DFT results

With B3LYP, we obtain for BaMn$_2$P$_2$ (barium manganese phosphide) [I4/mmm, #139] a Mn spin magnetic moment m$_s$ of 4.03 Bohr magnetons. Experiment gives BaMn2P2 (I4/mmm) an ordered moment of 4.2 μB (ThCr2Si2-type tetragonal, powder, for Mn, neutron diffraction).